{"compound": "SrCF", "space_group": "C2/m, No. 12", "system": "(010) facet, 10.2 Å thick layer", "method": "DFT-LDA", "ionization potential [eV]": 4.4}
{"compound": "La2Zr2O5Te2", "space_group": "I4/mmm, No. 139", "system": "(101) facet, 8.1 Å thick layer", "method": "HSE06 hybrid DFT", "ionization potential [eV]": 3.7}
{"compound": "CsCrTe2", "space_group": "R-3m, No. 166", "system": "(11-20) facet, 8.3 Å thick layer", "method": "HSEsol", "ionization potential [eV]": 3.8}
{"compound": "TlTaSe3", "space_group": "Pnma, No. 62", "system": "(010) facet, 7.2 Å thick layer", "method": "r2SCAN meta-GGA", "ionization potential [eV]": 5.9}
{"compound": "SrSnO3", "space_group": "Cmcm, No. 63", "system": "(110) facet, 9.2 Å thick layer", "method": "r2SCAN+D3(BJ)", "ionization potential [eV]": 5.3, "expt.": "SrSnO3 (Pnma): ionisation energy 7.923 eV (film, 11 nm, in situ UPS)"}
{"compound": "AlBN2", "space_group": "P-4m2, No. 115", "system": "(100) facet, 4.2 Å thick layer", "method": "DFT (PBEsol)", "ionization potential [eV]": 5.4}
{"compound": "Sr2ZnO2I2", "space_group": "I4/mmm", "system": "sheet, 3 layers", "method": "EV93", "ionization potential [eV]": 4.7}
{"compound": "BaCuBiTe3", "space_group": "P21/m, No. 11", "system": "(010) facet, 4.4 Å thick layer", "method": "WC", "ionization potential [eV]": 4.3}
{"compound": "GeTe2", "space_group": "I-42d", "system": "(110) surface, 8.3 Å film", "method": "HSE12", "ionization potential [eV]": 4.6}
{"compound": "Rb2MgCl2Br2", "space_group": "I4/mmm, No. 139", "system": "(100) facet, 10.0 Å thick layer", "method": "vdW-DF-cx", "ionization potential [eV]": 5.4}
{"compound": "NaHgPS4", "space_group": "I-4, No. 82", "system": "(100) facet, 12.7 Å thick layer", "method": "DFT-LDA", "remark": "doubtful: the cells may differ in a second way, such as a distortion that only some of them made, so their differences needn't come from the stated change", "ionization potential [eV]": 5.6}
{"compound": "CuGePS", "space_group": "R3m, No. 160", "system": "(11-20) facet, 7.5 Å thick layer", "method": "HISS", "ionization potential [eV]": 6.0}
{"compound": "BaScAuTe3", "space_group": "Cmcm, No. 63", "system": "(110) facet, 4.2 Å thick layer", "method": "DFT-LDA", "remark": "doubtful: the cells may differ in a second way, such as a distortion that only some of them made, so their differences needn't come from the stated change", "ionization potential [eV]": 4.6}
{"compound": "SrAl2Te4", "space_group": "I422, No. 97", "system": "(100) facet, 12.3 Å thick layer", "method": "DFT (PBEsol)", "ionization potential [eV]": 5.5}
{"compound": "Sr2NiO3Cl", "space_group": "P4/nmm, No. 129", "system": "(100) facet, 3.8 Å thick layer", "method": "HISS", "ionization potential [eV]": 6.6}
{"compound": "MgCdZn2Te4", "space_group": "P3m1, No. 156", "system": "(11-20) facet, 11.0 Å thick layer", "method": "DFT (PBEsol)", "ionization potential [eV]": 5.4}
{"compound": "NaBC", "space_group": "P63/mmc", "system": "(11-20) surface, 4.2 Å film", "method": "HSE06 hybrid DFT", "ionization potential [eV]": 3.5}
{"compound": "AgBiSTe", "space_group": "P4/nmm, No. 129", "system": "(100) facet, 4.7 Å thick layer", "method": "DFT (PBEsol)", "ionization potential [eV]": 4.8}
{"compound": "MgCdHg3S5", "space_group": "R3m, No. 160", "system": "(11-20) facet, 6.2 Å thick layer", "method": "PBEsol+D3", "ionization potential [eV]": 5.5}
{"compound": "In4GaAs2Sb3", "space_group": "Imm2, No. 44", "system": "(010) facet, 8.9 Å thick layer", "method": "r2SCAN meta-GGA", "ionization potential [eV]": 4.8}
{"compound": "K2LiGaAs2", "space_group": "Cmce, No. 64", "system": "(110) facet, 9.6 Å thick layer", "method": "GAM", "ionization potential [eV]": 3.2}
{"compound": "Pb2SeTe", "space_group": "Pmn21, No. 31", "system": "(010) facet, 12.6 Å thick layer", "method": "DFT-LDA", "remark": "doubtful: the cell's symmetry or starting geometry may have kept it from a lower structure", "ionization potential [eV]": 4.7}
{"compound": "PbSnS2", "space_group": "C2/m, No. 12", "system": "(010) facet, 8.2 Å thick layer", "method": "WC", "remark": "doubtful: the cells may differ in a second way, such as a distortion that only some of them made, so their differences needn't come from the stated change", "ionization potential [eV]": 4.4}
{"compound": "Ge2STe", "space_group": "P21/m, No. 11", "system": "(010) facet, 8.0 Å thick layer", "method": "r2SCAN meta-GGA", "ionization potential [eV]": 4.9}